Computed values

[HSE06 hybrid DFT] post-perovskite MgGeO₃ (space group Cmcm), +2% biaxial strain in the (010) plane, other dimensions held: calculated smallest direct gap = 4.295 eV; vs measured: unstrained MgGeO3 (Pbca): optical gap 5.68 eV (polycrystal, 295 K, diffuse reflectance)
[revPBE0] rhombohedral MgLu₂GeO₆ (space group R3): calculated smallest direct gap = 6.900 eV